In the lab, unstrained CaSnO3 (R-3) shows a volume of 13.29 Å³/atom (diffraction). At the r2SCAN level, CaSnO3 (R-3) (-3% biaxial strain in the (0001) plane) shows a cell volume per atom of 13.0 Å^3/atom.
According to PBEsol, TaAs2 (C2/m, monoclinic) (-1% biaxial strain in the (001) plane) has a cell volume per atom of 17.4 Å^3/atom.
At the r²SCAN+rVV10 level, Mg3FeO4 (Cmmm, orthorhombic) (remark: not the ground state) shows a cell volume per atom of 9.4 Å^3/atom.
According to r2SCAN, AlIn2Ga2N5 (Immm) has a cell volume per atom of 10.6 Å^3/atom.
According to r2SCAN, NbNiSi3 (Cmmm, orthorhombic) (+1.6% uniaxial strain along [001]) has a cell volume per atom of 14.4 Å^3/atom.
At the PBEsol level, EuMg2Ge2 (I4/mmm) shows a cell volume per atom of 21.8 Å^3/atom.
Experiment gives unstrained BaYAgSe3 (Cmcm) a volume of 26.36 Å³/atom (diffraction). According to PBEsol, BaYAgSe3 (Cmcm, orthorhombic) (+2% biaxial strain in the (001) plane) has a cell volume per atom of 26.7 Å^3/atom.
At the r2SCAN level, GaAlNSb (Cm) (Cm order with 50% unlike pairs) shows a cell volume per atom of 18.4 Å^3/atom.
According to MS0, RuNiAl2 (P4/mmm) has a cell volume per atom of 12.5 Å^3/atom.
At the PET-MAD-S 1.6 (machine-learned potential) level, ZrPdSi (Pnma, orthorhombic) (+4.5% biaxial strain in the (001) plane) shows a cell volume per atom of 17.4 Å^3/atom.
According to PET-OMat-S (machine-learned potential), Fe5Ir (Amm2, orthorhombic) has a cell volume per atom of 11.3 Å^3/atom.
According to r2SCAN, CsKUBr6 (F-43m) has a cell volume per atom of 37.7 Å^3/atom.
According to PBEsol, TiNiCo6 (P4/mmm, tetragonal) (P4/mmm order with 33% unlike pairs) has a cell volume per atom of 10.8 Å^3/atom.
Measurements on MnNi2Sb (Fm-3m) find a volume of 13.50 Å³/atom (diffraction). At the PBEsol level, MnNi2Sb (P4/mmm, tetragonal) (remark: doubtful: it relaxed to a cell whose proportions differ from the given one's by over 8%) shows a cell volume per atom of 13.1 Å^3/atom.
According to GFN1-xTB (tight binding), NiAs-type BeTe (P6_3/mmc, hexagonal) (at 5 GPa) has a cell volume per atom of 17.0 Å^3/atom.
At the r²SCAN+rVV10 level, Pt3SSe2Te3 (P3m1, trigonal) shows a cell volume per atom of 22.7 Å^3/atom.